Simulation summary

Task: estimate the PBE+D3 result for chalcopyrite AgGaS2 in I-42d (started as Cc).
Answer: average volume per atom 21 Å³/atom
As measured, it has a volume of 21.15 Å³/atom (diffraction).

Q: What does PBEsol+D3 give for 2H-SiC (ε_[1-100] = -2%, uniaxial)?
A: The calculated smallest valence-to-conduction band gap at the same k-point is 3.877 eV.
As measured, unstrained SiC (3C, F-43m) has a smallest direct gap of 6.0 eV (298 K).

Task: estimate the HSE06@PBE result for GeBr4 in P-43m.
Answer: calculated energy gap 3.5 eV

Q: What does PBEsol give for Zn2SSe in P3m1?
A: The average volume per atom is 21 Å³/atom.

Q: What does PBEsol give for Fe in Fm-3m (remark: doubtful)?
A: The Fermi-level density of states is 1.648 states/eV per atom and the mean Fermi speed is 3.756 10⁵ m/s.

Task: estimate the LDA result for ordered Mg0.375Cd0.5Hg0.125Se in Pm.
Answer: shortest Se–neighbor distance in the first coordination shell 2.545 angstrom and distance from Se to its farthest first-shell neighbor 2.624 angstrom

Task: estimate the PBE+D3(BJ) result for In3GaSe4 in Cm (+3.6% uniaxial strain along [010]).
Answer: cell parameter a 16.40 angstrom, b-axis lattice constant 4.107 angstrom, unit cell dimension c 6.817 angstrom, calculated density 5.319 g/cm^3, mean nearest-neighbour distance 2.595 angstrom and shortest Se–neighbor distance in the first coordination shell 2.482 angstrom

Task: estimate the GW (G0W0@LDA) result for Cd2BeSe3 in P3m1.
Answer: calculated energy gap 1.6 eV

Q: What does PBE+D3(BJ) give for SnPtSe4 in P-3m1?
A: The ħω_p (directional average) is 1.611 eV, the in-plane Drude plasma frequency is 1.564 eV, the Drude plasma frequency for light polarized along c is 1.701 eV, the ⟨ρλ⟩ (orientational average) is 85.65 10⁻¹⁶ Ω m², the basal-plane ρλ is 92.23 10⁻¹⁶ Ω m² and the bulk resistivity × MFP, c direction is 74.96 10⁻¹⁶ Ω m².

Task: estimate the PBE result for ScGe2SbTe5 in P3m1 (remark: doubtful: it includes the strain energy of another functional's geometry).
Answer: formation enthalpy -0.4 eV/atom

Q: What does Stillinger-Weber (force field) give for Hg2Zn2SeTe3 in Pm?
A: The VRH shear modulus G is 18.34 GPa and the modulus of elasticity (Hill average) is 49.10 GPa.

Task: estimate the PBE result for Ti4SiC in Imma.
Answer: N(E) within ~0.4 eV of EF 0.854 states/eV per atom

Task: estimate the SCAN result for TiMoSi2 in Pmmm.
Answer: N(E) within ~0.2 eV of EF 0.437 states/eV per atom and mean Fermi speed 5.625 10⁵ m/s

Task: estimate the PBE result for NaAuClBr in R3m (with the lattice vectors of NaAgClBr).
Answer: softest optical mode frequency at q = 0 (negative if unstable) -52.64 1/cm

Q: What does SevenNet-l3i5 (machine-learned potential) give for Cd2HgF6 in P-3m1?
A: The average volume per atom is 14 Å³/atom.

Task: estimate the PBEsol result for Fe3GaO in Pm-3m.
Answer: calculated energy gap 0.0 eV